Calculated properties

Within r2SCAN, InAlSb₂ in P3m1 (+1% uniaxial strain along [11-20]) is found to have a m_e* of 0.11 m_e.

Within PBEsol, TiSe in Pnma (+2.4% uniaxial strain along [100], other dimensions held) is found to have a density of states within about 0.2 eV of the Fermi energy of 0.533 states/eV per atom, a total energy per atom referenced to zero strain of 4.904 meV atom⁻¹ and a uniaxial stress σ (positive in tension) of 4.140 GPa.

Within PBE, wurtzite InP in P6₃mc is found to have a calculated lowest direct bandgap of 0.885 eV. As measured, InP (P63mc) has a band gap of 1.42 eV (nanostructure, 300 K, photoluminescence).

A sheet of BiSbSe2Te (+1% uniaxial strain along a shortest lattice vector) was studied in PBEsol, where its IP equals 5.60 eV.